Simulation summary

Experimentally, SrTiO3 (Pm-3m) has a volume of 11.91 Å³/atom (diffraction). cubic SrTiO3 (space group Pm-3m) (Pm-3m starting model) was studied in AM05, where its volume equals 11.9 Å³ per atom.

RhCo2 (space group P-3m1) was studied in DFT-PBEsol, where its density of states within about 0.2 eV of the Fermi level equals 1.289 states/eV per atom, its mean Fermi velocity equals 3.120 10⁵ m/s, its spin polarisation near the Fermi level equals -27.38 %, its largest spin moment on one atom equals 1.745 μB, its Drude plasma energy (mean over directions) equals 6.735 eV and its Drude plasma energy (in the basal plane) equals 7.097 eV.

In experiments on Si (diamond cubic, Fd-3m), the band gap is 1.1 eV. Within DFT-r2SCAN, 4H-Si is found to have a calculated band gap of 0.78 eV.

Within PBE+D3(BJ), InGaO3 (space group R32) (-2.25% biaxial strain in the (0001) plane) is found to have a mean electron mass of 0.18 electron masses.